Formula & Symmetry & System & measured & Functional & Remark & Result \\
\hline
cotunnite-type CaF$_2$ & - & neutral vacancy on the fluorine sublattice (3-fold site), calculated in a cell of 24 atoms & undoped CaF2 (Fm-3m): optical gap 11.2 eV (VUV reflectance) & PBE0@PBE & - & theoretical width of the largest electronic gap close to E$_F$ 6.926 eV; theoretical HOMO-LUMO gap 2.341 eV; total spin moment per cell 1 μB; maximum site-projected spin moment 0.033 μB \\
GaTa4Se8 & F-43m & (001) surface, 10.3 Å film & - & GGA-PBEsol & - & mean nearest-neighbour distance 2.481 Å; vertical distance between the film's topmost and bottommost nuclei 8.154 Å; minimum atomic pair distance r$_{min}$ 2.437 Å \\
monoclinic Al$_4$Li$_5$ & C2/m, No. 12 & - & - & GGA-PBE & - & density of states within about 0.4 eV of the Fermi energy 0.160 states/eV per atom \\
hcp Ni & P63/mmc & (0001) surface, 8.0 Å film & Ni (Fm-3m): mean surface energy 2.28 J/m² (solid-vapor surface) & WC & doubtful: it includes the strain energy of another functional's geometry & surface formation energy 2.17 J/m^2 \\
orthorhombic MoP$_3$TaW & Amm2, No. 38 & (010) slab, film thickness 9.7 Å & - & r²SCAN & doubtful: it includes the strain energy of another functional's geometry & surface formation energy 2.61 J/m^2 \\
O3-NaScO2 & R-3m & (11-20) surface, 7.9 Å film & - & RPBE & - & ionization potential (IP) 3.95 eV \\
orthorhombic AlCuNi & Imm2, No. 44 & (010) slab, film thickness 6.6 Å & - & AM05 & doubtful: it includes the strain energy of another functional's geometry & surface formation energy 2.33 J/m^2 \\
TaSiC2 & P3m1 & Al substituting for Si (site 3 of 3), 1 in 9 & - & GGA-PBEsol & - & density of states within about 0.4 eV of the Fermi energy 0.274 states/eV per atom \\
hexagonal Al$_2$GaN$_3$ & P6$_3$mc, No. 186 & silicon at the gallium position, 25% Si doping & - & GGA-PBEsol & - & lattice parameter a 3.133 Å; unit-cell parameter c 15.10 Å; mean dopant–neighbour distance over the 4 closest atoms 1.854 Å; change in average atomic volume -0.699 % \\
hexagonal Te$_2$VZr$_6$ & P$\bar{6}$2m, No. 189 & - & - & r2SCAN+rVV10 & doubtful: it includes the strain energy of another functional's geometry & ΔH$_f$ -0.51 eV per atom \\
beta-NaFeO2-type InLiSe$_2$ & - & (010) slab, film thickness 4.3 Å & - & PBE0@PBE & - & E$_{vac}$ − E$_{CBM}$ 3.38 eV \\
tetragonal B$_2$CNi$_2$Y & I4/mmm, No. 139 & copper at the nickel position, 25% Cu doping & - & r²SCAN & - & density of states within about 0.4 eV of the Fermi energy 0.441 states/eV per atom \\
tetragonal AgCo$_2$ & I4/mmm, No. 139 & (110) slab, film thickness 7.5 Å & - & GGA-PBEsol & - & E$_{vac}$ − E$_F$ 4.64 eV \\
monoclinic RhSi & P2$_1$/c, No. 14 & (001) slab, film thickness 10.2 Å & - & RPBE & - & density of states within about 0.2 eV of the Fermi energy 0.327 states/eV per atom \\
LiTiO2 & I41/amd & - & - & r²SCAN & - & ΔH$_f$ -2.92 eV per atom \\
TaW6 & Fmmm & - & - & EAM (force field) & - & lowest zone-center optical phonon frequency (negative if imaginary) 51.16 cm-1 \\
SrCd & Pm-3m & (110) surface, 11.2 Å film & - & r²SCAN & - & mean nearest-neighbour distance 3.372 Å; vertical distance between the film's topmost and bottommost nuclei 8.772 Å; minimum atomic pair distance r$_{min}$ 3.352 Å \\
monoclinic Al$_2$Ga & C2/c, No. 15 & neutral vacancy on the aluminum sublattice (site 2 of 2), calculated in a cell of 36 atoms & - & LDA & - & density of states within about 0.4 eV of the Fermi energy 0.397 states/eV per atom \\
orthorhombic As$_2$B$_3$Sb & Imm2, No. 44 & (010) slab, film thickness 15.7 Å & - & HSEsol & - & theoretical band gap 0.60 eV \\
hexagonal MoN & P6$_3$/mmc, No. 194 & (10$\bar{1}$0) slab, film thickness 12.3 Å & MoN (phase not stated): work function 5.33 eV (capacitor top electrode material) & GGA-PBE & - & E$_{vac}$ − E$_F$ 4.52 eV \\
orthorhombic As$_4$Ca$_3$In$_2$ & Pnnm, No. 58 & (001) slab, film thickness 6.5 Å & - & GGA-PBEsol & - & surface formation energy 0.89 J/m^2 \\
orthorhombic MoSi$_6$W$_2$ & C222, No. 21 & - & - & SevenNet-0 (machine-learned potential) & without LO-TO splitting & maximum zone-center phonon frequency (no LO-TO splitting) 326 cm-1 \\
TiSiGe & F222 & (110) surface, 8.4 Å film & - & r²SCAN & - & density of states within about 0.2 eV of the Fermi energy 0.506 states/eV per atom \\
fergusonite NbO$_4$Y & C2/c, No. 15 & - & band gap 4.55 eV (monoclinic fergusonite, powder, UV-vis diffuse reflectance) & HSE06@PBE & - & theoretical band gap 5.65 eV \\
cubic F$_2$Sr & - & calcium at the strontium position, substituted fraction x = 1/8 & - & PBE+D3 & doubtful: it includes the strain energy of another functional's geometry & energy of substitution 0.15 eV \\
tetragonal ordered AlSb$_{0.5}$As$_{0.25}$P$_{0.25}$ & P$\bar{4}$2m, No. 111 & - & - & GGA-PBEsol & - & ΔH$_f$ -0.27 eV per atom \\
WMoTeS3 & - & sheet & - & optB88-vdW & doubtful & E$_{vac}$ − E$_{CBM}$ 4.86 eV \\
Ga3As2Sb & Imm2 & (010) surface, 12.3 Å film & - & PW91 & - & ionization potential (IP) 4.59 eV \\
AcOBr & P4/nmm & - & - & GGA-PBEsol & - & direction-averaged optical dielectric constant 4.564; long-wavelength refractive index n$_∞$ averaged over polarisation directions 2.136; n$_e$ − n$_o$ -0.029 \\
HfGe2Si3N8 & Cm & - & - & revTPSS & - & conduction-band effective mass 0.29 m₀ \\
trigonal ordered Cd$_{0.25}$Mg$_{0.25}$Zn$_{0.5}$S & P3m1, No. 156 & neutral vacancy on the zinc sublattice (site 1 of 2), 32-site supercell, all Δμ = 0 relative to the elemental phases & - & MACE-MPA-0 (machine-learned potential) & - & E$_{form}$ 3.50 eV \\
monoclinic HfMo$_2$V & P2/m, No. 10 & - & - & revTPSS & - & density of states within about 0.4 eV of the Fermi energy 1.013 states/eV per atom \\